Compound  Symmetry  Case  Method  Remark  Result  experiment
W₂N  P6₃/mmc  neutral V(N), in the nitrogen-rich limit  r2SCAN meta-GGA  -  defect formation energy 3.32 eV  -
TaW2Mo  C2/m  dilute Cu solute  r2SCAN meta-GGA  -  heat of solution of Cu 1.73 eV; heat of solution of Cu at saturation 1.73 eV; change of volume by one atom of Cu -2.2 Å³; excess of the heat at saturation over that from the element 0.00 eV  -
ReWNb₄B₄  P4/m  (201)-oriented surface  r2SCAN meta-GGA  -  surface energy 3.18 J/m2  -
hexagonal perovskite NiBaO₃  -  -  r2SCAN+U  -  elongation of the equilibrium shape 2.43; flatness of the equilibrium shape 1; share of the equilibrium shape on its main form of face 71 %; mean surface energy of the equilibrium shape 0.89 J/m²; formation energy of a 5 nm particle -1.771 eV per atom; sphericity of the equilibrium shape 0.85  -
Y₂Ce₂O₇  Fd-3m  -  r2SCAN+rVV10  -  density 6.13 g/cm³; energy above competing phases 146 meV/atom; cohesive energy 7.09 eV/atom  -
NiCo2AsTe2  Cmcm  -  r2SCAN meta-GGA  -  energy of formation -0.06 eV/atom  -
AlSr₂SbO₆  Fm-3m  (210)-oriented surface  r2SCAN meta-GGA  -  surface energy 1.47 J/m2  -
ZnScAsS  R3m  (11-20)-oriented surface  r2SCAN+rVV10  -  surface energy 0.91 J/m2  -
Sn₄AuNi₈Te₈  P6₃/mmc  -  r2SCAN meta-GGA  -  density 8.10 g/cm³; energy above competing phases 24 meV/atom; cohesive energy 3.63 eV/atom; states at Fermi level 0.59 per eV per atom  -
Mo₆MgCaS₈  P-1  neutral V(S)  r2SCAN+rVV10  -  change of the net moment by a vacancy 0.00 μB  -
GaCsTe₂  I4/mcm  -  a learned potential, on slabs that it relaxed and DFT didn't  -  mean surface energy of the equilibrium shape, from slabs that a learned potential relaxed and DFT didn't 0.27 J/m²; share of the equilibrium shape on its main form of face, from slabs that a learned potential relaxed and DFT didn't 42 %; flatness of the equilibrium shape, from slabs that a learned potential relaxed and DFT didn't 1; elongation of the equilibrium shape, from slabs that a learned potential relaxed and DFT didn't 1.29; sphericity of the equilibrium shape, from slabs that a learned potential relaxed and DFT didn't 0.95  -
Ti₂LuN₂  Immm  (001)-oriented surface  r2SCAN meta-GGA  -  surface energy 1.90 J/m2  -
InZrCo₂  Fm-3m  (110)-oriented surface  r2SCAN meta-GGA  on (110), nearest to Co  energy of NH3's fragments side by side in r2SCAN -1.94 eV  -
RaGeSi₅N₈  Pmn2₁  B(Si)  derived from HSE06, and from the study of a defect (r2SCAN, against HSE06's band edges, with one trapped carrier's self-interaction removed)  -  distance of the dopant's acceptor level from the nearer band edge 1.77 eV  -
Th₂Mg₇O₁₁  P4/nmm  -  r2SCAN+U  -  shear modulus 105 GPa; Young's modulus 261 GPa  -
Pt₈Co  Immm  -  r2SCAN meta-GGA  -  net moment 0.52 μB/atom  -
In₃AsSe₃  Cm  -  r2SCAN+rVV10  -  volume 29.2 Å³/atom  -
Sb2O(SO4)(TeO3)  P-1  -  r2SCAN meta-GGA  -  volume 15.4 Å³/atom  -
Al₃CoTi₂  P4/mmm  -  r2SCAN meta-GGA  -  density 4.50 g/cm³; energy above competing phases 39 meV/atom; cohesive energy 4.62 eV/atom; states at Fermi level 0.52 per eV per atom  -
W₂AcTlO₈  I-4  -  r2SCAN meta-GGA  -  volume 16.2 Å³/atom  -
V2TcSi  F-43m  -  GGA-PBEsol  -  bulk modulus 244 GPa  -
KNa₇GdGa₅Ge₆O₂₄B₂H₈  P1  -  r2SCAN meta-GGA  the magnetic order is undecided  net moment 0.13 μB/atom  -
Sn₂Ti₄N₃  P-3m1  -  r2SCAN meta-GGA  -  net moment 0.00 μB/atom  -
beta-La  -  -  r2SCAN+rVV10  -  bulk modulus 24 GPa  bulk modulus 24.8 GPa (fcc)
hexagonal Mn₅Ge₃  P6₃/mcm  -  revTPSS  -  calculated band gap 0.00 eV  band gap 0 eV (metallic, no gap)
Ir₂Re  Cmcm  -  r2SCAN, from the Fermi surface  -  mean plasma frequency 5.84 eV  -
Co₃MgB₂  P6/mmm  -  RPA on RPBE's orbitals, for r2SCAN's lowest face  -  surface energy by the RPA 2.47 J/m²  -
Al₂SbSe  R3m  -  r2SCAN+D4  -  calculated band gap 0.00 eV  -
W₁₀Ba₁₃O₃₉  R-3m  (0001)-oriented surface  r2SCAN meta-GGA  on the second side of (0001), next to Ba and O  barrier to splitting gaseous H2 in r2SCAN 2.27 eV; transition-state energy for splitting H2 in r2SCAN 2.27 eV  -
SiC  P-3m1  -  r2SCAN+rVV10  -  net moment 0.00 μB/atom  -
Mn₆HgO₁₃  P-1  -  r2SCAN+U  -  volume 11.9 Å³/atom  -
TiMoRe2  Fm-3m  -  r2SCAN meta-GGA  -  energy of formation -0.34 eV/atom  -